Calculated properties

formula & symmetry & system & method & remark & result & experimental value \\
\hline
Ag₂InGaSe₄ & I-4 & - & RS-DDH+SOC & - & calculated Eg^dir 0.984 eV & AgGa0.5In0.5Se2 (alloy, I-42d): band gap = 1.4 eV (optical transmission edge) \\
InZnRhO₄ & Imma & - & GW (G₀W₀@HSE06) & - & calculated VBM–CBM gap 2.7 eV & - \\
Ti₂PtAu & Cmmm & - & DFT-r2SCAN & - & dimensionless electron–phonon coupling λel-ph 0.576; electron MFP at room temperature 3.545 nm & - \\
Nb₄GeSn₃ & P-43m & - & DFT-HSE06 & - & N(E) within ~0.2 eV of EF 0.744 states/eV per atom & - \\
Cu₂Ni₂AsP & P4mm & - & DFT-r2SCAN & - & N(E) within ~0.2 eV of EF 0.627 states/eV per atom; orientationally averaged unscreened plasma frequency 5.605 eV; ħω_p,ab 5.776 eV; intraband plasma frequency ωp (E ∥ c) 5.245 eV; ρ0λ averaged over transport directions 8.110 10⁻¹⁶ Ω m²; ρ0λ within the basal plane 7.601 10⁻¹⁶ Ω m² & - \\
Sr₂LaBiO₆ & R-3 & - & r2SCAN+rVV10 & - & directional harmonic mean hole mass ⟨1/mh*⟩⁻¹ 1.536 m₀ & - \\
ZrMnCoGe & F-43m & - & PBEsol+DMFT & - & largest lasting magnetic moment of any d shell in the paramagnetic regime 0.404 Bohr magnetons; largest instantaneous d-shell magnetic moment 1.884 Bohr magnetons; mass enhancement factor 1.413 & - \\
Na₂HgSiS₃Te & Cm & in the Ag₂HgSiS₃Te lattice & DFT-r2SCAN & without LO-TO splitting & ω_max(Γ) 546 cm^-1 & - \\
TaMo3S4Se4 & P3m1 & - & GFN1-xTB (tight binding) & doubtful: it relaxed to a cell whose proportions differ from the given one's by over 8%; without LO-TO splitting & ω_max(Γ) 396 cm^-1 & - \\
Li4IrO4 & C2/m & - & DFT-HSE06 & not the ground state & E_f -1.5 eV/atom & - \\
B₂CSe & I-42d & - & PET-OMat-S (machine-learned potential) & without LO-TO splitting & ω_max(Γ) 941 cm^-1 & - \\
LiFeCl₄ & I-4 & - & HISS & doubtful: it relaxed to a cell whose proportions differ from the given one's by over 8% & volume per atom 30 Å3/atom & - \\
Ca3Cd2Al & P4/mmm & on the lattice of Ca3Mg2Al & DFT-r2SCAN & - & mean nearest-neighbour (NN) spacing 3.353 Å; average distance from the Cd site to its 14 nearest neighbors 3.605 Å & - \\
Zr₂TiTe₆ & C2/m & - & rVV10 & - & N(E) within ~0.2 eV of EF 0.370 states/eV per atom; shear modulus (VRH average) 18.65 GPa; E_VRH 46.55 GPa; Poisson's ratio (Voigt–Reuss–Hill average) 0.248 & - \\
NbPd₂Cu & P4/mmm & - & WC & - & N(E) within ~0.2 eV of EF 1.887 states/eV per atom; average Fermi velocity 1.960 10⁵ m/s & - \\
ZrTiV2O8 & P1 & - & MACE-MPA-0 (machine-learned potential) & - & bulk modulus B0 152 GPa & - \\